First-principles data

| compound | space group | functional | result | observed |
|---|---|---|---|---|
| WCu3O6 | P1, triclinic | DFT-r2SCAN | largest atomic moment 0.64 μB; magnetisation 0.00 T; lead of parallel spins over the best other order -11 meV per magnetic atom | - |
| double perovskite barium manganese tungstate | - | PBE+U | largest atomic moment 4.26 μB; magnetisation 0.00 T; lead of parallel spins over the best other order -5 meV per magnetic atom | ordered moment 4.5 μB (cubic double perovskite, for Mn, 2 K, neutron powder diffraction) |
| CuLaSe2 | P2_1/c, monoclinic | DFT-r2SCAN | bulk modulus 63 GPa | - |
| AgBS2 | I-42d, tetragonal | HSEsol | energy of formation -0.36 eV per atom | - |